Simulation summary

sX-LDA gives B1 NbC an average volume per atom of 10.9 Å³ per atom. Experimentally, NbC (Fm-3m) has a volume of 11.16 Å³/atom (diffraction).

PET-OMat-S (machine-learned potential) predicts that In₃Al₂GaP₆ (C2/m) (remark: without LO-TO splitting) has a highest Γ-point phonon frequency of 284 cm-1.

rev-vdW-DF2 gives LaYCu₂O₄ (P3̄m1) (1 + 1 superlattice) (remark: doubtful) a hole effective mass (harmonic mean over directions) of 2.535 m_0.

r2SCAN meta-GGA gives LiRuGa2 (Fm-3m) an average volume per atom of 13.5 Å³ per atom. When it is measured, the volume is 14.03 Å³/atom (diffraction).

DFT-LDA predicts that Cs₃H₂F (Immm) (remark: doubtful) has a CBM effective mass of 0.83 m_0.

r2SCAN meta-GGA gives In₅GaSb₆ (C222) an average volume per atom of 34.1 Å³ per atom.

PET-OMAD-S (machine-learned potential) predicts that Ti₄AuSnC₂ (P6̄m2) has a formation enthalpy of -0.78 eV/atom.

vdW-DF3-opt2 predicts that RbKI₂O₆ (Pm) has an average volume per atom of 17.6 Å³ per atom.

DFT-LDA predicts that HfTiIr₂Cu₂Ga₂ (P4̄m2) has a mean density of states in a window of roughly ±0.2 eV centred on EF of 0.695 states/eV per atom.

HSE03 gives Sc₄PSe₃ (Pm3̄m) a computed band gap of 0.00 eV.

SevenNet-l3i5 (machine-learned potential) gives BaSrCa₂O₈ (C2/m) (remark: doubtful: it relaxed to a cell whose proportions differ from the given one's by over 8%) an incompressibility of 70 GPa.

rVV10 predicts that WMo2STe5 (Cm) has an incompressibility of 40 GPa.

r2SCAN meta-GGA predicts that La2Br4ICl (Amm2) (at 2 GPa) has a computed band gap of 2.70 eV.

rVV10 predicts that ZrSnPtS₆ (Cm) has a min. optical phonon freq. at Γ (imag. as negative) of 53.61 cm-1.

r2SCAN meta-GGA gives ZrTaC2 (P4mm) (on the lattice of TiTaC2) a mean nearest-neighbour (NN) spacing of 2.166 Å and an average Zr-site bond length (6 nearest neighbors) of 2.214 Å.

SevenNet-l3i5 (machine-learned potential) gives RbCsZnO₂ (I4mm) a Hill-averaged shear modulus GH of 10.54 GPa, a Hill Young's modulus EH of 26.97 GPa, a stiffness matrix element C11 of 28.61 GPa, a stiffness matrix element C12 of 8.96 GPa, a stiffness matrix element C13 of 15.63 GPa and a stiffness matrix element C33 of 60.95 GPa.